| formula | symmetry | system | functional | remark | result | experimental value |
|---|---|---|---|---|---|---|
| RbMn$_{2}$O$_{3}$ | No. 166 | - | r2SCAN meta-GGA | - | total magnetic moment per atom 1.31 Bohr magnetons per atom | - |
| Na2O | Fm-3m | - | GGA-PBEsol | doubtful: it includes the strain energy of another functional's geometry | enthalpy of formation -1.21 eV/atom | formation enthalpy = -414.6 kJ/mol (298 K) |
| ordered Hf$_{0.5}$Zr$_{0.5}$O$_{2}$ | No. 65 | - | SevenNet-0+D3(BJ) (machine-learned potential) | - | V/N 12.8 Å^3/atom | - |
| ordered Sn$_{0.5}$Ge$_{0.5}$Bi$_{2}$Te$_{4}$ | - | 2D slab, uniaxial strain of +3% in the sheet plane, transverse to the shortest primitive vector, no Poisson relaxation | GGA-PBE | - | calculated energy band gap 0.51 eV | - |
| Rb2ZnNiCl6 | P-3m1 | - | r2SCAN meta-GGA | - | enthalpy of formation -1.65 eV/atom | - |
| cubic perovskite lead titanate | - | at p = 10 GPa | r2SCAN meta-GGA | doubtful: the step to a band edge, which was taken from another method's bands, may not hold here | calculated min. direct gap 1.829 eV | - |
| ordered In$_{0.5}$Ga$_{0.5}$S | No. 164 | - | PET-OMat-S+D3(BJ) (machine-learned potential) | - | elastic stiffness c44 9.44 GPa | - |
| Eu2Sc2CAs2 | P-6m2 | - | SevenNet-l3i5 (machine-learned potential) | - | incompressibility 66 GPa | - |
| tungsten mononitride (WN) | No. 12 | - | revPBE | - | DOS within ~0.2 eV of E$_{F}$ 0.203 states/eV per atom; ⟨v$_{F}$⟩ 5.848 10⁵ m/s | - |
| Ta3WC4 | P2/m | - | DFT-LDA | - | density 15.27 g/cc; ⟨d$_{NN}$⟩ 2.187 Å | - |
| SrLi | No. 221 | - | PBE+D3(BJ) | without LO-TO splitting | highest-frequency Γ mode without LO–TO splitting 241 cm^-1 | - |
| ordered Sn$_{1.5}$Ge$_{0.5}$SiN$_{4}$ | No. 6 | - | r2SCAN meta-GGA | - | V/N 13.5 Å^3/atom | - |
| ordered W$_{0.75}$Mo$_{0.25}$S$_{2}$ | No. 25 | - | PET-MAD-S 1.6+D3(BJ) (machine-learned potential) | - | V/N 17.9 Å^3/atom | - |
| Sn3N4 | I-43d | - | vdW-DF2 | - | calculated energy band gap 0.48 eV | Sn3N4 (γ, spinel, Fd-3m): band gap = 1.55 eV |
| Sr$_{3}$AgVO$_{6}$ | No. 167 | - | PBE+U | - | total magnetic moment per atom 0.00 Bohr magnetons per atom | - |
| YLu3Ni4Sb4 | P-43m | at 12 GPa | rev-vdW-DF2 | - | calculated min. direct gap 0.244 eV | - |
| Ga$_{2}$InP$_{3}$ | No. 156 | -2.25% (0001) biaxial strain, out-of-plane dimension fixed | r2SCAN meta-GGA | - | ⟨d$_{NN}$⟩ 2.359 Å; shortest In nearest-neighbour distance 2.455 Å; maximum first-shell In–neighbour separation r$_{max}$ 2.523 Å | - |
| ScMn$_{6}$P$_{4}$ | No. 187 | - | GGA-PBE | - | total magnetic moment per atom 0.71 Bohr magnetons per atom | - |
| rhombohedral TiBiFe2O6 | R3 | - | SevenNet-l3i5 (machine-learned potential) | - | V/N 12.2 Å^3/atom | - |
| wurtzite boron phosphide | No. 186 | +1% (0001) biaxial strain | GFN1-xTB (tight binding) | - | direction-averaged hole mass m$_{h}$ (harmonic mean) 0.285 mₑ; strain-induced change in total energy 3.121 meV per atom; mean in-plane normal stress in the tension-positive convention 4.102 GPa | - |
| ZnSnO$_{2}$ | No. 187 | - | rev-vdW-DF2 | - | V/N 17.4 Å^3/atom | - |
| willemite-II silicon nitride | - | +2% (001) biaxial strain | GFN1-xTB (tight binding) | - | V/N 10.6 Å^3/atom | unstrained Si3N4 (P63/m): volume = 10.39 Å³/atom (200 K, diffraction) |
| WC-type vanadium nitride | - | - | GGA-PBEsol | without LO-TO splitting | highest-frequency Γ mode without LO–TO splitting 608 cm^-1 | - |
| zirconium ditelluride (ZrTe$_{2}$) | No. 164 | - | PBE+D3(BJ) | - | a-axis lattice constant 3.877 Å; cell parameter along the c axis 6.540 Å; density 6.757 g/cc; ⟨d$_{NN}$⟩ 2.887 Å | a = 3.956, c = 6.657 Å, density = 6.38 g/cm³ |